First-principles data

| compound | symmetry | system | method | remark | result | experimental value |
|---|---|---|---|---|---|---|
| ScGaN₂ | R3̄m, #166 | (101̄0) plane strained biaxially by +1% | PBEsol | - | calculated minimum direct band gap 2.732 eV | - |
| SrCaTi₂O₆ | I4mm, #107 | - | r2SCAN | doubtful | orientationally averaged effective hole mass (harmonic average) 1.227 m_e | - |
| BaSrHf₂O₆ | Pmm2, #25 | - | HSE06@PBE | - | calculated minimum direct band gap 5.681 eV | - |
| Sr₂HfTiO₆ | P4mm, #99 | - | MACE-MPA-0+D3(BJ) (machine-learned potential) | - | V/N 13.1 A^3/atom | - |
| HfReSe₄ | P2/m, #10 | at 4 GPa | PBE | - | electronic DOS in a window of about ±0.2 eV centered on the Fermi energy 0.472 states/eV per atom | - |
| Sr₂LaRuO₆ | R3̄, #148 | - | SevenNet-l3i5 (machine-learned potential) | - | V/N 15.2 A^3/atom | - |
| ZrNi₄Ag | F4̄3m, #216 | - | SevenNet-l3i5 (machine-learned potential) | - | formation energy per atom -0.37 eV atom⁻¹ | - |
| SnSSe | Cc, #9 | under uniaxial strain of +1.6% in the [010] direction, other dimensions fixed | PBEsol | - | energy difference ΔE with respect to the unstrained lattice 0.339 meV/atom; uniaxial stress (+ tensile, − compressive) 0.284 GPa | - |
| MnTi₂SnO₆ | R3, #146 | (0001) plane strained biaxially by +1% | PBEsol | - | max. atomic spin moment ms 4.295 μB; energy difference ΔE with respect to the unstrained lattice 1.929 meV/atom; ⟨σ∥⟩ (tension positive) 3.069 GPa | - |
| AgAuCoO₂ | C2/c, #15 | - | PBE+U | - | net magnetic moment μ 0.00 μB/atom | - |
| Hg₈Se₂Te₃S₃ | Pm, #6 | - | MACE-MPA-0 (machine-learned potential) | - | min. optical phonon freq. at Γ (imag. as negative) 18.13 1/cm | - |
| MoSi2-type OsAl₂ | - | +1.6% biaxial (001) strain at constant perpendicular cell length | r2SCAN | - | min. optical phonon freq. at Γ (imag. as negative) 237.5 1/cm | - |
| Al₂NP | R3m, #160 | - | MACE-MPA-0 (machine-learned potential) | - | bulk modulus B0 113 GPa | - |
| NbTiO4 | Cmmm | - | LDA | doubtful: it includes the strain energy of another functional's geometry | formation energy per atom -3.35 eV atom⁻¹ | - |
| InAlP₂ | P3m1, #156 | - | PBE0@PBE | - | calculated band gap 2.81 eV | In0.5Al0.5P (zincblende random alloy, F-43m): smallest direct gap = 2.6 eV (film, low-temperature optical absorption) |
| 4H-SiC | - | +2% strain applied along the [112̄0] axis | Tersoff (force field) | - | min. optical phonon freq. at Γ (imag. as negative) 212.0 1/cm | - |
| HfS₂ | Pa3̄, #205 | - | PET-MAD-S 1.6+D3(BJ) (machine-learned potential) | - | energy difference ΔE with respect to the octahedral 1T phase 239.6 meV/atom | - |
| Au₄InGe | P6̄m2, #187 | - | PET-MAD-S 1.6 (machine-learned potential) | - | min. optical phonon freq. at Γ (imag. as negative) -38.55 1/cm | - |
| PtNi3 | C2/m | +1% uniaxial strain along [001] | r2SCAN | - | electronic DOS in a window of about ±0.2 eV centered on the Fermi energy 1.108 states/eV per atom; electron spin polarization in an energy window around EF -73.90 %; max. atomic spin moment ms 0.914 μB | - |
| C15 ZrMo₂ | - | - | r2SCAN | - | lattice constant a 7.592 angstrom; crystallographic density Dx 8.595 g/cm3; mean nearest-neighbour distance 2.839 angstrom; minimum first-shell distance around Mo 2.684 angstrom; longest Mo bond length in the first coordination shell 2.684 angstrom | a = 7.598 Å (Laves), density = 8605 kg/m³ (C15 Laves, polycrystal, theoretical density from lattice constant, XRD) |
| PbSnO2 | - | sheet, +1% uniaxial strain in its plane, at right angles to a shortest lattice vector | LDA | - | orientationally averaged effective hole mass (harmonic average) 4.377 m_e; energy difference ΔE with respect to the unstrained lattice 0.133 meV/atom; uniaxial stress as force per unit width (positive for tension) 0.102 N/m | - |
| SbTe₄ | P4/mcc, #124 | - | PBEsol | doubtful | electronic DOS in a window of about ±0.2 eV centered on the Fermi energy 0.351 states/eV per atom | - |
| rhombohedral Sb₂Se₃ | - | - | PBE+D3(BJ) | - | V/N 26.3 A^3/atom | Sb2Se3 (Pnma): volume = 27.09 Å³/atom (diffraction) |
| Pt₂Ni₂Ga₃Al₃ | Pm, #6 | - | PBE | - | electronic DOS in a window of about ±0.2 eV centered on the Fermi energy 0.226 states/eV per atom; G_Hill 63.71 GPa; Young's modulus (Voigt–Reuss–Hill average) 164.8 GPa | - |